DFT results

GeV₄S₈ (F4̄3m, No. 216) by r2SCAN => incompressibility 64 GPa; vs observed: bulk modulus 105 GPa (give or take 4, at room temperature, by x-ray diffraction under pressure, on a powder)
Pt₅ZnGa₂ (Cmmm, No. 65) by r2SCAN => incompressibility 218 GPa
Y4CoTe (R3m) by r2SCAN => crystallographic density D_x 5.54 g/cc, decomposition energy (negative if stable) 83 meV atom⁻¹, crystal binding energy relative to isolated atoms 4.41 eV/atom, total DOS at the Fermi energy 0.57 per eV per atom
GeSi₇ (R3m, No. 160) by r2SCAN => crystallographic density D_x 2.73 g/cc, decomposition energy (negative if stable) 5 meV atom⁻¹, crystal binding energy relative to isolated atoms 4.56 eV/atom